DFT results

Ga3AlS4 (P21/m) was studied in r²SCAN, where its volume equals 22.6 Å³ per atom.
Within r²SCAN, AgWSbO6 (Ima2) is found to have a volume of 15.1 Å³ per atom.
TaIn3Se2 (No. 187) was studied in r²SCAN+rVV10, where its volume equals 24.1 Å³ per atom.
Na2CaMgSb2 (Pmc21) was studied in r²SCAN+rVV10, where its volume equals 27.6 Å³ per atom.
ThCr2Si2-type Ir2LuSi2 (No. 139) was studied in r²SCAN, where its volume equals 16.0 Å³ per atom.
TaCsO2F2 (No. 189) was studied in r²SCAN, where its volume equals 18.0 Å³ per atom.
hydrogen iodide (HI) (No. 15) was studied in r²SCAN+rVV10, where its volume equals 27.8 Å³ per atom. When HI (C2/c) is measured, the volume is 28.91 Å³/atom (diffraction).
rutile germanium dioxide (No. 136) was studied in PBE0, where its volume equals 9.3 Å³ per atom. In the lab, it shows a volume of 9.21 Å³/atom (diffraction).